DFT results

* Rb2SrO2 [P-3m1]: r2SCAN meta-GGA mean electron mass 0.34 electron masses
* Hf3SeS2 [Cmcm]: HSE06 hybrid DFT density of states within about 0.4 eV of the Fermi level 0.236 states/eV per atom, highest zone-centre vibration of the computed cell 330.4 cm⁻¹, energy of mixing from HfSe and HfS in the P63/mmc structure 18.98 meV/atom
* NiVF₆ [R3̄]: BEEF-vdW (remark: not the ground state) net moment 0.38 μB per atom
* Cs₂K₂Mg₄SbP₃ [I4mm], in the unit cell of Cs₂K₂Mg₄SbAs₃: DFT (PBEsol) calculated smallest direct gap 1.207 eV
* Ni₂MoWGe₄Si₄ [C222]: DFT-LDA (remark: doubtful: it includes the strain energy of another functional's geometry) energy of formation 0.05 eV per atom
* RbMgAsBrCl₅ [P1]: r2SCAN+SOC volume 30.7 Å³ per atom
* LaW₂Al₄ [I4/mmm]: MACE-MPA-0 (machine-learned potential) bulk modulus 147 GPa
* SrCoIn₂ [Cmcm]: PET-OMat-S (machine-learned potential) volume 24.0 Å³ per atom
* SrRhNi [Imma]: DFT (PBEsol) energy of formation -0.13 eV per atom
* NbV₂N [C2/m]: mBEEF (remark: doubtful: it includes the strain energy of another functional's geometry) energy of formation -0.76 eV per atom
* Cu₂O₃ [Fdd2]: PET-OMAD-S (machine-learned potential) lowest optical phonon at the zone centre (negative if imaginary) 134.2 cm⁻¹, mean lattice thermal conductivity at 300 K 18.86 W/(m K), mean lattice thermal conductivity at 300 K with a single isotope of each element 19.27 W/(m K)
* Y₂VCu₃ [R3̄m], in the unit cell of Y₂VIr₃: r2SCAN meta-GGA density of states within about 0.2 eV of the Fermi level 0.734 states/eV per atom, spin polarisation near the Fermi level 0.52 %, largest spin moment on one atom 2.525 μB
* In₃Al₃As₂Sb₄ [P3m1]: r2SCANh calculated smallest direct gap 0.369 eV
* Ga₅As₃Sb₂ [I4̄m2]: revPBE0 calculated smallest direct gap 1.445 eV [lab value: GaAs0.6Sb0.4 (alloy, F-43m): band gap 0.95 eV (298 K, E0 transition; flash-evaporated films and bulk samples, optical measurement)]
* Ga3Sb2 [P-3m1]: rev-vdW-DF2 density of states within about 0.2 eV of the Fermi level 0.363 states/eV per atom
* YNb₃Al₈ [R3m]: DFT-LDA volume 16.3 Å³ per atom
* Fr₄Au₄Se₃S [Imm2]: r2SCAN meta-GGA volume 38.0 Å³ per atom
* 2H-SnS₂, -1% [11̄00] uniaxial strain: rev-vdW-DF2 lowest optical phonon at the zone centre (negative if imaginary) 194.8 cm⁻¹, mean lattice thermal conductivity at 300 K 9.827 W/(m K), lattice thermal conductivity across the c axis at 300 K 13.43 W/(m K), lattice thermal conductivity along the c axis at 300 K 2.621 W/(m K), mean lattice thermal conductivity at 300 K with a single isotope of each element 10.02 W/(m K) [lab value: SnS2 (P-3m1): thermal conductivity 3.45 W/(m K) (nanostructure, 16 nm, in the basal plane, 295 K, microfabricated thermoelectric measurement platform)]
* KMgBiBr₆ [P312]: r2SCAN meta-GGA energy of formation -1.52 eV per atom
* Pd₂MgCu₃ [P4/mmm]: r2SCAN+SOC volume 13.7 Å³ per atom
* TaNbAu₂ [P4/mmm]: HSE12s calculated band gap 0.00 eV
* Zr₂VC₃ [P3̄m1], in the unit cell of Ta₂VC₃: WC density of states within about 0.2 eV of the Fermi level 0.380 states/eV per atom
* HfTiSe₄ [P2/m], at 1 gigapascals: r2SCAN+D3(BJ)+SOC volume 22.8 Å³ per atom
* Sr2ZnCdO2Te2 [Cm]: MACE-MPA-0+D3(BJ) (machine-learned potential) transverse speed of sound in a polycrystal 2.020 km/s, elastic Debye temperature 231.4 K